DFT results

SevenNet-l3i5 (machine-learned potential) run on Mg₂CdZnS₄ (space group R3m, rhombohedral) finished: shear modulus (Hill average) = 18.92 GPa, Young's modulus (Hill average) = 51.07 GPa, elastic constant C11 = 86.53 GPa, elastic constant C12 = 43.67 GPa, elastic constant C13 = 38.19 GPa, elastic constant C33 = 96.87 GPa
WC+SOC run on GeNb₂SiSb₂ (space group P-4m2, tetragonal) finished: density of states within about 0.4 eV of the Fermi level = 0.248 states/eV per atom
HSE06+D3 run on SiBr₄ (space group I-42m, tetragonal), P = 2 GPa finished: lattice constant a = 5.410 Å, lattice constant c = 10.21 Å, density = 3.864 g/cm³, mean distance to the nearest neighbour = 2.181 Å, shortest distance from Br to its first shell of neighbours = 2.181 Å, longest distance from Br to its first shell of neighbours = 2.181 Å [expt.: SiBr4 (phase not stated) at ambient pressure: density = 3.292 g/cm³ (194 K, solid)]
HSE06 run on LaPt2Al2 (space group P4/mmm) (remark: without LO-TO splitting) finished: top optical phonon = 352 cm⁻¹
PBEsol run on HfNbCu (space group P4/nmm) finished: volume = 16.7 Å³ per atom
LDA run on Heusler FeCo₂Ga, (001) biaxial strain, ε = +2.4% finished: net moment = 1.27 μB per atom [expt.: unstrained FeCo2Ga (Fm-3m): saturation moment per atom = 1.26 μB]
PBEsol run on SrScRu₂Ge₂ (space group P4mm, tetragonal) (remark: without LO-TO splitting) finished: top optical phonon = 267 cm⁻¹
r2SCAN run on La₂ZrScGe₂ (space group Immm, orthorhombic) finished: density = 6.008 g/cm³, mean distance to the nearest neighbour = 3.013 Å, lattice constant a = 4.346 Å, lattice constant b = 4.363 Å, lattice constant c = 16.30 Å, mean distance from the Sc site to its 8 nearest neighbours = 2.996 Å
HSE06 run on NiTaP₂ (space group P6₃/mmc, hexagonal) (remark: without LO-TO splitting) finished: top optical phonon = 375 cm⁻¹
PBEsol+D4 run on RbKMgH₄ (space group I4mm, tetragonal), P = 15 GPa finished: lowest optical phonon at the zone centre (negative if imaginary) = 118.8 cm⁻¹, mean electronic relative permittivity = 3.740, long-wavelength refractive index (mean over directions) = 1.934, birefringence (extraordinary less ordinary index) = -0.018
HSE06 run on Y₂Zr₂PbSb (space group Imma, orthorhombic) finished: density of states within about 0.4 eV of the Fermi level = 0.598 states/eV per atom
PBEsol run on CdSnO3 (space group R3c) finished: computed smallest direct gap = 0.762 eV [expt.: CdSnO3 (Pnma): band gap = 3.0 eV (powder)]
r2SCAN run on Sc₃GaO (space group Pm-3m, cubic) finished: density of states within about 0.2 eV of the Fermi level = 0.590 states/eV per atom, Drude plasma energy (mean over directions) = 3.641 eV, resistivity times mean free path, ρλ (mean over directions) = 14.26 10⁻¹⁶ Ω m²
HISS run on ZrTi₃S₈ (space group R-3m, rhombohedral), P = 1.5 GPa finished: volume = 20.1 Å³ per atom
DSH run on KAuO2 (space group Cmcm), -1.5% biaxial strain in the (001) plane finished: computed smallest direct gap = 5.693 eV
r2SCAN run on TiNi2 (space group Cmcm), +2% uniaxial strain along [010] finished: longest distance from Ni to its first shell of neighbours = 2.812 Å, mean transverse strain = -0.678 %
PET-MAD-S 1.6 (machine-learned potential) run on Ac₂NSeI (space group C2/m, monoclinic) finished: energy of formation = -1.92 eV per atom
LDA+SOC run on PdCu7 (space group Fm-3m) finished: density of states within about 0.2 eV of the Fermi level = 0.286 states/eV per atom
r²SCAN+rVV10 run on AuGeAs (space group P3m1) finished: volume = 18.9 Å³ per atom
LDA run on CoAu₅ (space group Cmmm, orthorhombic) (remark: not the ground state) finished: net moment = 0.28 μB per atom
r2SCAN run on MnCo2Pb3 (space group Cmmm), on the lattice of MnCo2Sn3 finished: net moment = 1.01 μB per atom
r2SCAN run on GeSn₄C (space group Cm, monoclinic) (remark: without LO-TO splitting) finished: top optical phonon = 595 cm⁻¹
TM run on D022 VNi₃, (001) biaxial strain, ε = +0.75% finished: computed band gap = 0.00 eV
PET-OMAD-S (machine-learned potential) run on MgSn₂ (space group P-62m, hexagonal) finished: energy of formation = -0.07 eV per atom
PBEsol+U run on CdBe₃Se₃Te (space group R3m, rhombohedral) finished: mean electron mass = 0.28 electron masses
rVV10 run on SrPbCu₂O₂S₂ (space group P3m1, trigonal) finished: energy of formation = -1.14 eV per atom
PBEsol run on Cu2MgSiS2Te2 (space group Fmm2) (remark: doubtful) finished: static permittivity = 12.0
r2SCAN run on Al₅NP₄ (space group R3m, rhombohedral) (remark: without LO-TO splitting) finished: top optical phonon = 706 cm⁻¹
MS-B86bl run on MgZnO₂ (space group Pmmn, orthorhombic) finished: computed band gap = 2.64 eV [expt.: Mg0.5Zn0.5O (alloy): band gap = 4.5 eV (film, metastable solid solution)]
r2SCAN run on Ruddlesden-Popper K₃Zn₂F₇ finished: lowest optical phonon at the zone centre (negative if imaginary) = 64.82 cm⁻¹, mean electronic relative permittivity = 2.165, long-wavelength refractive index (mean over directions) = 1.471, birefringence (extraordinary less ordinary index) = -0.007
PBEsol run on Ga₃AlBAs₅ (space group R3m, rhombohedral) finished: lowest optical phonon at the zone centre (negative if imaginary) = 45.24 cm⁻¹
HSE06 run on Ba₂CdWO₆ (space group I4/m, tetragonal), P = 2 GPa (remark: without LO-TO splitting) finished: top optical phonon = 860 cm⁻¹ [expt.: Ba2CdWO6 (Fm-3m) at ambient pressure: highest zone-centre phonon = 845 cm⁻¹ (powder, Raman)]